KNa₂As in Pmmn by LDA (remark: doubtful: the gap is so narrow that the bands may be inverted) -> hole effective mass m_h* harmonically averaged over directions 0.191 m0
epsilon-Ni₃N by PBEsol+DMFT -> maximum PM-phase persistent d-shell moment 0.097 μ_B, instantaneous d-shell moment (maximum over sites) 1.073 μ_B, mass enhancement factor 1.538
Sc₃HfSn₂N₂ in P3m1 by MACE-MPA-0 (machine-learned potential) -> bulk modulus B_0 117 GPa
LiAgPb₂I₆ in R3 by LDA -> calculated E_gap 2.25 eV
Ta₆Cu₃Ag in Amm2 by HSE06 -> calculated E_gap 0.00 eV
V₂GaC in R-3m by r²SCAN -> calculated density 6.403 g/cm3, average nearest-neighbor distance 2.185 Å, length of lattice vector a 2.919 Å, unit-cell parameter c 19.36 Å, average of the 3 shortest interatomic distances from the V site 2.006 Å; vs lab value: V2GaC (P63/mmc): density 6.39 g/cm³ (theoretical density from lattice parameters)
TlGaSSe in C2/m by HSE06 -> calculated E_gap 0.93 eV
CaBiAsO₆ in P312 by HSE06 (remark: doubtful: it includes the strain energy of another functional's geometry) -> formation energy per atom -1.53 eV per atom
Sn4SiGe3 in Cm by r²SCAN -> highest phonon frequency at q = 0 for the cell used in the calculation 356.7 1/cm, mixing energy relative to SnGe and SnSi in the P-6m2 structure 2.544 meV/atom
SrCaAu₂ in Amm2 by PET-OMat-S (machine-learned potential) -> arithmetic mean of the Voigt and Reuss shear moduli 17.81 GPa, Young's modulus E in the Hill approximation 46.71 GPa, isotropic Poisson ratio (VRH) 0.311, aggregate compressional wave velocity V_P 2.903 km s⁻¹, S-wave velocity of the polycrystalline material 1.519 km s⁻¹, θ_D^el 166.5 K
InGaS₃ in Cmc2₁, ε_biax = -0.75% in the (010) plane by rVV10 -> calculated min. direct gap 1.505 eV; vs lab value: unstrained InGaS3 (P61): band gap 2.73 eV (imaging spectroscopic ellipsometry)
TiIrRhPt in Pmmm, +1.5% [100] uniaxial strain by GGA-PBEsol (remark: without LO-TO splitting) -> ω_max(Γ) 223 1/cm